Calculated properties

PBEsol predicts that Bi2O3 in Fdd2 (+2% biaxial strain in the (010) plane) has a strain energy Es of 3.624 meV/atom and an avg. in-plane stress (+ = tension) of 1.859 GPa. PBE gives a 2D sheet of GeSSe (same cell size and shape as SnSSe) (remark: doubtful) an ionization potential of 6.33 eV. PBE+U predicts that Na5Fe2Cr5O12 in C2 has an enthalpy of formation of -2.01 eV per atom. revPBE gives trigonal CO₈Si₃ in P3, #143 a calculated E_gap of 5.99 eV. PBEsol0 predicts that B20 CoSi in P213 (-0.5% biaxial strain in the (001) plane) has a calculated E_gap of 0.81 eV. optB86b-vdW gives rhombohedral C₂TiZr in R-3m, #166 a volume per atom of 11.5 Å3/atom. r2SCAN predicts that Pb3SnO in Pm-3m (remark: without LO-TO splitting) has a highest phonon wavenumber at q = 0 (without LO–TO splitting) of 69 1/cm. MACE-MPA-0 (machine-learned potential) predicts that HfNbNO3 in P21 (remark: without LO-TO splitting) has a highest phonon wavenumber at q = 0 (without LO–TO splitting) of 709 1/cm. MACE-MPA-0 (machine-learned potential) predicts that tetragonal NbO₄Ru in I-4m2, #119 (remark: without LO-TO splitting) has a highest phonon wavenumber at q = 0 (without LO–TO splitting) of 486 1/cm. LDA gives monoclinic S₄Se₄Sn₃Ti in C2/m, #12 (+2% equibiaxial strain in (010)) a volume per atom of 23.8 Å3/atom. MACE-MPA-0 (machine-learned potential) gives orthorhombic HfO₈Sn₂W in Pmmm, #47 a frequency of the lowest Γ-point optical mode (negative values denote imaginary frequencies) of 65.40 1/cm. PBEsol gives trigonal LaLuO₃ in P3m1, #156 (+0.75% strain applied along the [11-20] axis) a volume per atom of 14.1 Å3/atom. r2SCAN gives Zr3Cu in Pm-3m (-1.5% uniaxial strain along [111], other dimensions held) a mean nearest-neighbour distance of 3.012 Å, a shortest Cu–neighbor distance in the first coordination shell of 3.012 Å and a maximum first-shell bond length around copper of 3.042 Å. PET-OMAD-S (machine-learned potential) gives α-alane (AlH₃) (-2% strain applied along the [0001] axis) a volume per atom of 8.0 Å3/atom. In experiments on unstrained AlH3 (Pnnm), the volume is 9.52 Å³/atom (293 K, diffraction). PBE predicts that hexagonal GaN₂Y in P-6m2, #187 has a bulk elastic modulus of 122 GPa. PBE predicts that rhombohedral Cd₃Cu₂P₁₀ in R3m, #160 (-1% strain applied along the [1-100] axis) has a volume per atom of 19.8 Å3/atom. PBEsol gives rhombohedral Cs₂FI in R-3m, #166 (under an applied pressure of 6 GPa) a volume per atom of 30.3 Å3/atom. revPBE gives monoclinic Na₂O₄SiZn in Pc, #7 ((001) plane strained biaxially by +2.4%, remaining dimensions unchanged) an electron band mass of 0.43 m₀. PBE gives monoclinic CoFe₂Ni₄Pd in C2/m, #12 a magnetic moment of 1.29 μB per atom. PET-OMat-S (machine-learned potential) gives monoclinic C₂N₃Nb₄V in Cm, #8 a volume per atom of 10.8 Å3/atom. PBE predicts that Sc2InGaO6 in P-3m1 (+0.75% uniaxial strain along [0001]) has a volume per atom of 12.7 Å3/atom. PET-OMat-S (machine-learned potential) predicts that Mo2GaC MAX phase in P63/mmc has a volume per atom of 13.4 Å3/atom. LDA predicts that ZrPCl in P3m1 has a frequency of the lowest Γ-point optical mode (negative values denote imaginary frequencies) of 144.2 1/cm, an average ε∞ of 10.88 and a directionally averaged long-wavelength refractive index of 3.299. PBE+D3(BJ) gives trigonal MoS₃SeW in P3m1, #156 (-1.5% strain applied along the [0001] axis) a frequency of the lowest Γ-point optical mode (negative values denote imaginary frequencies) of 36.76 1/cm.